We ran PBEsol on PtGe₂ in Pnnm (+1% (001) biaxial strain) and found that its average volume per atom is 18 Å^3/atom. When unstrained PtGe2 (Pnnm) is measured, the volume is 17.39 Å³/atom (diffraction).
We ran r2SCAN on LuNi₂Si₂ in I4/mmm (-2% (001) biaxial strain) and found that its average volume per atom is 14 Å^3/atom.
We ran EAM (force field) on MgAg in R3̄m (remark: doubtful: it relaxed to a cell whose proportions differ from the given one's by over 8%) and found that its average volume per atom is 19 Å^3/atom. Experimentally, MgAg (Pm-3m) has a volume of 16.85 Å³/atom (diffraction).
We ran SevenNet-0 (machine-learned potential) on Hf₅CN₄ in R3̄m (+1.5% (0001) biaxial strain) and found that its average volume per atom is 12 Å^3/atom.